First-principles data

Na<sub>3</sub>NbS<sub>4</sub> in P-43m; GGA-PBEsol; ε<sub>∞</sub> (isotropic average): 2.373; orientationally averaged refractive index in the long-wavelength limit: 1.540; double refraction (n<sub>e</sub> − n<sub>o</sub>): 0.000
NiCu<sub>4</sub> in R-3m, +2.4% uniaxial deformation along [0001]; GGA-PBEsol (remark: doubtful); longitudinal stress in uniaxial tension (+) or compression (−): 6.158 GPa
WSiC<sub>2</sub> in P3m1, P3m1 ordering, 38% unlike pairs; TPSS; N(E) within ~0.4 eV of E<sub>F</sub>: 0.377 states/eV per atom
SnSiC2 in P-4m2, +3% biaxial strain in the (110) plane, other dimensions held; GGA-PBEsol; lowest zone-center optical phonon frequency (negative if imaginary): 225.7 cm^-1
Mo<sub>2</sub>SSe<sub>3</sub> in Pmn2<sub>1</sub>, under biaxial strain of -2.4% in the (001) plane; GFN1-xTB (tight binding) (remark: doubtful: it relaxed to a cell whose proportions differ from the given one's by over 8%); m<sub>e</sub>*: 0.88 m₀
Al5PAs4 in R3m, +1% biaxial strain in the (0001) plane; GGA-PBEsol; lattice parameter a: 4.027 angstrom; cell length c: 48.56 angstrom; volumetric mass density: 3.400 g cm⁻³; average nearest-neighbor distance: 2.440 angstrom; minimum first-shell distance around As: 2.459 angstrom; maximum distance from As to its first-shell neighbors: 2.465 angstrom
PbGe<sub>3</sub>Se<sub>4</sub> in Pm; rev-vdW-DF2; hole eff. mass (directional harmonic avg.): 0.424 m₀
Hf2Zr3N5 in C2/m, +3% shear strain between [001] and [010]; GGA-PBE; N(E) within ~0.2 eV of E<sub>F</sub>: 0.317 states/eV per atom
YTaS<sub>4</sub> in P-4m2; GGA-PBEsol; cell volume per atom: 20.4 Å³ per atom
CoSi in Fm-3m; MACE-MPA-0 (machine-learned potential); relative energy vs. the Pmmn polymorph: 545.1 meV per atom
Mg<sub>2</sub>ZnO<sub>3</sub> in Immm, under biaxial strain of -2.4% in the (010) plane; GGA-PBEsol; static ε<sub>r</sub>: 13.8
Pb<sub>2</sub>ZrTiO<sub>6</sub> in Pmm2, under biaxial strain of +1.5% in the (010) plane, other dimensions fixed; HSE (remark: doubtful: the step to a band edge, which was taken from another method's bands, may not hold here); calculated VBM–CBM gap: 3.62 eV
In<sub>2</sub>Ge<sub>2</sub>O<sub>7</sub> in Fd-3m; GGA-PBE; cell volume per atom: 10.9 Å³ per atom [expt.: In2Ge2O7 (C2/m): volume = 12.73 Å³/atom (300 K, diffraction)]
NaLaTi<sub>2</sub>O<sub>6</sub> in I-42m, under biaxial strain of -1.2% in the (100) plane; GGA-PBE; cell length c: 7.781 angstrom; volumetric mass density: 5.058 g cm⁻³; average nearest-neighbor distance: 2.061 angstrom; minimum first-shell distance around Ti: 1.939 angstrom; maximum distance from Ti to its first-shell neighbors: 1.971 angstrom; relative change in the (100) interplanar spacing: 0.918 %
rutile GeO2 in P42/mnm, at 12 GPa; PBE+SOC; hole eff. mass (directional harmonic avg.): 1.246 m₀
wurtzite AlN; PW91; calculated smallest direct gap: 4.117 eV [expt.: band gap = 6.1 eV]
halite (NaCl); HSE06@PBE; calculated VBM–CBM gap: 6.30 eV [expt.: band gap = 8.6 eV (298 K)]
CaGe<sub>2</sub> in P6<sub>3</sub>mc, under biaxial strain of +2% in the (0001) plane; GGA-PBEsol; lattice parameter a: 4.073 angstrom; cell length c: 9.899 angstrom; volumetric mass density: 4.328 g cm⁻³; average nearest-neighbor distance: 2.712 angstrom; minimum first-shell distance around Ge: 2.580 angstrom; maximum distance from Ge to its first-shell neighbors: 2.580 angstrom
rock-salt AgCl in Fm-3m, +0.75% uniaxial strain along [110]; LDA; strain-induced change in total energy: 0.051 meV per atom; longitudinal stress in uniaxial tension (+) or compression (−): 0.091 GPa
WMoS<sub>2</sub>Te<sub>2</sub> in Pm, uniaxial [010] strain of +1.6%, laterally clamped; vdW-DF-cx; N(E) within ~0.4 eV of E<sub>F</sub>: 0.325 states/eV per atom
β-Si<sub>3</sub>N<sub>4</sub>, under biaxial strain of -1.5% in the (10-10) plane; HSE06@PBE; calculated smallest direct gap: 6.242 eV [expt.: unstrained Si3N4 (cubic spinel, Fd-3m): band gap = 4.8 eV (powder, soft X-ray absorption and emission spectroscopy)]
AlI3O9 in P63; MACE-MPA-0 (machine-learned potential); cell volume per atom: 15.0 Å³ per atom
TiTaRuCo in P4mm; GGA-PBE; cell volume per atom: 14.7 Å³ per atom
BaBiO<sub>3</sub> in Pm-3m, initial space group: Pm-3m; GGA-PBE; N(E) within ~0.2 eV of E<sub>F</sub>: 0.172 states/eV per atom; relative energy vs. the Fm-3m polymorph: 0.89 meV per atom
C<sub>5</sub>Si in P3m1, under biaxial strain of -0.75% in the (0001) plane; PET-OMat-S (machine-learned potential); strain-induced change in total energy: 1.813 meV per atom; mean in-plane normal stress in the tension-positive convention: -5.354 GPa
BaCu3O4 in Cmmm, +1% biaxial strain in the (001) plane; GGA-PBE; N(E) within ~0.2 eV of E<sub>F</sub>: 0.394 states/eV per atom; strain-induced change in total energy: 3.129 meV per atom; mean in-plane normal stress in the tension-positive convention: 3.146 GPa
Cd<sub>5</sub>S<sub>3</sub>Se<sub>2</sub> in R3m, under biaxial strain of -1.5% in the (11-20) plane, other dimensions fixed; GGA-PBEsol; m<sub>e</sub>*: 0.09 m₀
Zn<sub>2</sub>SSe in P-4m2; GGA-PBE; volumetric mass density: 4.595 g cm⁻³; average nearest-neighbor distance: 2.400 angstrom; lattice parameter a: 3.955 angstrom; cell length c: 5.586 angstrom; mean Zn-site bond distance (CN = 4): 2.422 angstrom
PtS<sub>2</sub> in P-3m1; LDA; heat of formation: -0.55 eV per atom [expt.: formation enthalpy = -26 kcal/mol (298 K)]
TaPt<sub>3</sub> in Pm-3m; MACE-MPA-0 (machine-learned potential); bulk modulus B<sub>0</sub>: 243 GPa
CdZnS<sub>2</sub> in P3m1; GGA-PBEsol; bulk modulus B<sub>0</sub>: 67 GPa
BiSb3Se6, sheet; LAK; E<sub>vac</sub> − E<sub>CBM</sub>: 4.69 eV